DFT results

We ran GFN1-xTB (tight binding) on hexagonal-diamond Ge (+1.2% biaxial strain in the (0001) plane) (remark: without LO-TO splitting) and found that its highest optical phonon frequency at Γ is 225 cm^-1. In experiments on unstrained Ge (4-layer polytype, P63/mmc), the highest zone-centre phonon is 299 cm⁻¹ (powder, Raman).

When MnZn [Pm$\bar{3}$m] is calculated with BLYP (remark: without LO-TO splitting), the highest optical phonon frequency at Γ is 197 cm^-1.

We ran MACE-MPA-0 (machine-learned potential) on CoIn$_{2}$Li$_{4}$Zn [R3m] (remark: without LO-TO splitting) and found that its highest optical phonon frequency at Γ is 370 cm^-1.

When zinc-blende GeSi [F$\bar{4}$3m] (+1.2% biaxial strain in the (110) plane) is calculated with GGA-PBEsol (remark: without LO-TO splitting), the highest optical phonon frequency at Γ is 402 cm^-1. Experiment gives Si0.5Ge0.5 (diamond-type random alloy, Fd-3m) a highest zone-centre phonon of 490 cm⁻¹ (film, 300 K, Raman scattering).

When VN [P63/mmc] (-3% biaxial strain in the (0001) plane) is calculated with r²SCAN (remark: without LO-TO splitting), the highest optical phonon frequency at Γ is 628 cm^-1.

When NbMoN2 [P-6m2] (at 5 GPa) is calculated with MACE-MPA-0 (machine-learned potential) (remark: without LO-TO splitting), the highest optical phonon frequency at Γ is 566 cm^-1.

We ran EAM (force field) on Mg$_{2}$Pb [Fm$\bar{3}$m] (+1.5% uniaxial strain along [001]) (remark: without LO-TO splitting) and found that its highest optical phonon frequency at Γ is 160 cm^-1.

When Al4SbAs3 [P-43m] is calculated with GFN1-xTB (tight binding) (remark: without LO-TO splitting), the highest optical phonon frequency at Γ is 363 cm^-1.

We ran GGA-PBEsol on Hg$_{2}$SeTe [R3m] (remark: without LO-TO splitting) and found that its highest optical phonon frequency at Γ is 160 cm^-1.

We ran SevenNet-l3i5 (machine-learned potential) on AlMoRu$_{2}$ [Fm$\bar{3}$m] (remark: without LO-TO splitting) and found that its highest optical phonon frequency at Γ is 285 cm^-1.

When AsNi$_{2}$SbZn$_{2}$ [P4mm] is calculated with PET-OMat-S (machine-learned potential) (remark: without LO-TO splitting), the highest optical phonon frequency at Γ is 222 cm^-1.

When B$_{3}$GaN$_{3}$P [P3m1] is calculated with GFN1-xTB (tight binding) (remark: doubtful: it relaxed to a cell whose proportions differ from the given one's by over 8%; without LO-TO splitting), the highest optical phonon frequency at Γ is 799 cm^-1.

We ran PET-MAD-S 1.6 (machine-learned potential) on Na6CS [P-6m2] (remark: without LO-TO splitting) and found that its highest optical phonon frequency at Γ is 333 cm^-1.

We ran GGA-PBEsol on AlH$_{4}$Tl [I4/mcm] (remark: without LO-TO splitting) and found that its highest optical phonon frequency at Γ is 1756 cm^-1.

We ran PET-MAD-S 1.6 (machine-learned potential) on AlSb [F-43m] (+2% biaxial strain in the (001) plane) (remark: without LO-TO splitting) and found that its highest optical phonon frequency at Γ is 298 cm^-1. As measured, unstrained AlSb (F-43m) has a highest zone-centre phonon of 319 cm⁻¹ (infrared reststrahlen reflectivity).

We ran r²SCAN on Ga2Al2PSb3 [Pm] (+2.25% biaxial strain in the (001) plane) (remark: without LO-TO splitting) and found that its highest optical phonon frequency at Γ is 375 cm^-1.

When hexagonal MoSi$_{2}$ (+3.6% biaxial strain in the (0001) plane, other dimensions held) is calculated with GGA-PBEsol (remark: without LO-TO splitting), the highest optical phonon frequency at Γ is 392 cm^-1. When unstrained MoSi2 (I4/mmm) is measured, the highest zone-centre phonon is 440 cm⁻¹ (Raman scattering).

We ran r²SCAN on Al2Cu [P-3m1] (-1% biaxial strain in the (0001) plane) (remark: without LO-TO splitting) and found that its highest optical phonon frequency at Γ is 357 cm^-1.

We ran SevenNet-l3i5 (machine-learned potential) on HfZrGe2O8 [Pm] (remark: without LO-TO splitting) and found that its highest optical phonon frequency at Γ is 841 cm^-1.

When LaNaO$_{6}$Ti$_{2}$ [P4/mmm] is calculated with SevenNet-0 (machine-learned potential) (remark: without LO-TO splitting), the highest optical phonon frequency at Γ is 724 cm^-1.

We ran SevenNet-l3i5+D3(BJ) (machine-learned potential) on B2 BrRb (+0.75% uniaxial strain along [110]) (remark: without LO-TO splitting) and found that its highest optical phonon frequency at Γ is 77 cm^-1. When BrRb (Fm-3m) is measured, the highest zone-centre phonon is 88 cm⁻¹ (film, far-infrared transmission).

When Al$_{2}$AsP [R3m] is calculated with PBEsol+D3(BJ) (remark: without LO-TO splitting), the highest optical phonon frequency at Γ is 436 cm^-1.

When BaSi$_{2}$ [P6/mmm] (at 0.5 GPa) is calculated with GGA-PBE (remark: without LO-TO splitting), the highest optical phonon frequency at Γ is 396 cm^-1. In the lab, BaSi2 (orthorhombic, Pnma) shows a highest zone-centre phonon of 486 cm⁻¹ (film, Raman microscopy).

When Co$_{3}$Mn [Cmmm] is calculated with MEAM (force field) (remark: without LO-TO splitting), the highest optical phonon frequency at Γ is 261 cm^-1.